Computed values

PBE0 run on CsCl-type ErAu finished: formation energy per atom = -0.88 eV/atom
r2SCAN meta-GGA run on Co0.75Ru0.25Si in P213, #198, configurationally random alloy finished: formation energy per atom = -0.49 eV/atom
r2SCAN+rVV10 run on K2CeBiTe4 in P2/m finished: formation energy per atom = -1.19 eV/atom
r2SCAN meta-GGA run on NiPd2 in Immm, #71 finished: formation energy per atom = 0.01 eV/atom
MS2 run on tin thiohypodiphosphate (Sn2P2S6) in Pc, #7 finished: formation energy per atom = -0.39 eV/atom
r2SCAN meta-GGA run on Sm5Ga3 in I4/mcm finished: formation energy per atom = -0.55 eV/atom
r2SCAN meta-GGA run on CrNi3Rh2 in C2/m, #12 finished: formation energy per atom = 0.03 eV/atom
r2SCAN meta-GGA run on Fe2PdO in Cm finished: formation energy per atom = -0.47 eV/atom
r2SCAN+rVV10 run on Ba8As3P2 in P2/m, #10 finished: formation energy per atom = -1.18 eV/atom
r2SCAN+U+rVV10 run on Co2MnO6 in C2/m finished: formation energy per atom = -1.12 eV/atom
r2SCAN+U+rVV10 run on MnAsF2 in P21/m finished: formation energy per atom = -2.00 eV/atom
r2SCAN+U+rVV10 run on RbMnH2Cl8 in P-1, #2 finished: formation energy per atom = -0.94 eV/atom
r2SCAN+rVV10 run on La6IrBr10 in P-1, #2 finished: formation energy per atom = -1.96 eV/atom
r2SCAN meta-GGA run on Sc4MgC2Se in P-6m2, #187 finished: formation energy per atom = -0.89 eV/atom
r2SCAN+U run on Cs2CoPu3O12 in P-1, #2 finished: formation energy per atom = -2.25 eV/atom
r2SCAN+rVV10 run on Rb3Ag2CuCl8 in C2/m, #12 finished: formation energy per atom = -1.37 eV/atom
r2SCAN meta-GGA run on BaBi(PO4)2 in P-3 finished: formation energy per atom = -2.34 eV/atom
r2SCANh run on A15 Ti3Ir finished: formation energy per atom = -0.64 eV/atom
r2SCAN+U run on TlV4O10 in P-1 finished: formation energy per atom = -2.23 eV/atom
r2SCAN0 run on corundum-type titanium(III) oxide finished: formation energy per atom = -3.31 eV/atom; vs observed: formation enthalpy = -1521.9 kJ/mol
r2SCAN+U run on MgCoMn3O8 in Cm, #8 finished: formation energy per atom = -1.93 eV/atom
r2SCAN meta-GGA run on CsCr4VSe8 in P-1, #2 finished: formation energy per atom = -0.98 eV/atom
DFT (PBEsol) run on cuprostibite (dicopper antimonide) finished: formation energy per atom = 0.01 eV/atom; vs observed: formation enthalpy = -12 kJ/mol, or -0.04 eV/atom (thermochemical compilation)
r2SCAN+rVV10 run on LiPb2CeSe4 in P2/m, #10 finished: formation energy per atom = -1.25 eV/atom